Within PBE, Hf₂TaSiO₈ [P4̄m2, no. 115] (external pressure of 1.5 GPa) is found to have an average volume per atom of 11 Å³ per atom.

PdNi₂ [Immm, no. 71] (antiferromagnetic order between adjacent (110) planes) was studied in PBE, where its net magnetic moment μ equals 0.0 μB per atom.

Within PBE, LuIn₂GaO₆ [R3, no. 146] (remark: doubtful: it includes the strain energy of another functional's geometry) is found to have an E_form of -2.1 eV per atom.

ordered InSe₀.₅S₀.₅ [Pmn2₁, no. 31] was studied in PBE, where its orientationally averaged effective hole mass (harmonic average) equals 0.648 m0, its Hill-averaged shear modulus G_H equals 13.85 GPa, its Hill Young's modulus E_H equals 32.61 GPa, its Poisson's ratio (Voigt–Reuss–Hill average) equals 0.177 and its aggregate compressional wave velocity V_P equals 2.628 km/s.

WMoN2 [P63/mmc] was studied in PBE, where its electronic DOS in a window of about ±0.2 eV centered on the Fermi energy equals 0.358 states/eV per atom.

Within PET-OMat-S (machine-learned potential), Ta₂CoCu [P4/mmm, no. 123] is found to have a Hill-averaged shear modulus G_H of 40.12 GPa, a Hill Young's modulus E_H of 112.4 GPa, a c11 of 265.4 GPa, a c12 of 158.1 GPa, a c13 of 149.7 GPa and a c33 of 256.3 GPa.

RuAl₂ [I4/mmm, no. 139] was studied in r²SCAN+rVV10 (remark: doubtful: so small a gap may close between the k-points), where its computed energy band gap equals 0.1 eV. When RuAl2 (Fddd) is measured, the band gap is 0.3 eV (polycrystal, 95% dense, Arrhenius fit of resistivity above 500 K).

Within PBE, Li2GeWO6 [P4/m] is found to have a m_e* of 0.38 m0.

BaCaAsI [Pmm2, no. 25] was studied in HSE06, where its computed smallest direct gap equals 1.665 eV.

TlGaSSe [P3m1, no. 156] was studied in MACE-MPA-0+D3(BJ) (machine-learned potential), where its E_form equals -0.4 eV per atom.

double perovskite Ba₂YNbO₆ was studied in PBE (remark: doubtful), where its static relative permittivity equals 80. When it is measured, the static permittivity is 33 (at 1 MHz).

FeCo₂PtNi₄ [P4̄m2, no. 115] was studied in EAM (force field), where its K_0 equals 181 GPa.

Within PET-OMat-S (machine-learned potential), Ag2Cu3NiSn2 [Pm] is found to have a Hill-averaged shear modulus G_H of 28.47 GPa and a Hill Young's modulus E_H of 77.71 GPa.

Within PBE, PdPtNi₂ [R3̄m, no. 166] (in the unit cell of FePtNi₂) is found to have an ω_p ∥ c of 6.065 eV, a direction-averaged ρλ of 5.170 10⁻¹⁶ Ω m², an ab-plane ρ × λ of 4.900 10⁻¹⁶ Ω m² and a ρ_0 × λ (∥ c) of 5.810 10⁻¹⁶ Ω m².

TiVSi₂ [Pmm2, no. 25] was studied in PBEsol (remark: doubtful: it includes the strain energy of another functional's geometry), where its E_form equals -0.5 eV per atom.

Within PBEsol, anatase-type SnO2 [I41/amd] is found to have an orientationally averaged effective hole mass (harmonic average) of 3.327 m0.

Within PBE, CoNiSi₂ [Pmc2₁, no. 26] is found to have a longest center-to-vertex distance in the Ni coordination polyhedron of 2.745 angstrom.

Within PBE, Co₂NiSi₆ [P3̄m1, no. 164] (-2.4% uniaxial strain parallel to [0001]) is found to have an average lateral strain of 0.641 %.

Hf4AlN3 [P63/mmc] was studied in PET-OMat-S (machine-learned potential), where its K_0 equals 189 GPa.

Within HSE06@PBE, Al₅P₄Bi [I4̄, no. 82] is found to have a computed smallest direct gap of 2.099 eV.

C15 Laves phase TaV₂ (+0.8% uniaxial strain parallel to [111]) was studied in PET-OMat-S (machine-learned potential), where its E_strain equals 0.299 meV atom⁻¹ and its uniaxial stress (+ tensile, − compressive) equals 0.773 GPa.

Cr₇SbO₁₂ [Cm, no. 8] was studied in r2SCAN, where its computed lowest unoccupied minus highest occupied band energy on the Brillouin-zone sampling grid (can exceed the band gap, 0 if smaller than 0.1 eV) equals 0.29 eV.

TiMoRu₃Ni₃ [P4mm, no. 99] was studied in rSCAN (remark: doubtful: it includes the strain energy of another functional's geometry), where its E_form equals -0.2 eV per atom.

Cs₂RbYF₆ [Fm3̄m, no. 225] was studied in LDA (remark: without LO-TO splitting), where its top zone-centre optical mode equals 519 cm⁻¹.

BaSrHf₂O₆ [P4/mmm, no. 123] (-1% uniaxial strain parallel to [110]) was studied in HSE06@PBE, where its computed smallest direct gap equals 5.617 eV.

ordered Sc₀.₆Al₀.₄N [Immm, no. 71] (+1% biaxial strain parallel to (001), zero out-of-plane strain) was studied in PBEsol, where its orientationally averaged effective hole mass (harmonic average) equals 0.391 m0, its E_strain equals 3.331 meV atom⁻¹ and its mean in-plane stress σ_∥ (positive = tensile) equals 5.367 GPa.

Within PBE+D3(BJ), gray antimony (Sb) is found to have an average volume per atom of 30 Å³ per atom. In experiments on it, the volume is 29.96 Å³/atom (4 K, diffraction).

Within SCAN, a 2D sheet of SnSSe (remark: doubtful) is found to have a CBM depth below vacuum of 5.4 eV.

HfSiSe [P4/nmm, no. 129] ((001)-plane biaxial strain: +2%) was studied in PBE+D3(BJ)-ATM+SOC (remark: doubtful), where its E_strain equals 10.33 meV atom⁻¹.

Within LDA, Ti₂SSe₂Te [P3m1, no. 156] (+3% biaxial strain parallel to (0001), zero out-of-plane strain) (remark: doubtful) is found to have an electronic DOS in a window of about ±0.2 eV centered on the Fermi energy of 0.501 states/eV per atom.

GaAl2As3 [I-4m2] (on the lattice of GaAl2P3) was studied in PBEsol, where its K_0 equals 115 GPa.

Within PBEsol, VMoN₂ [P6₃/mmc, no. 194] is found to have an electronic DOS in a window of about ±0.2 eV centered on the Fermi energy of 0.311 states/eV per atom.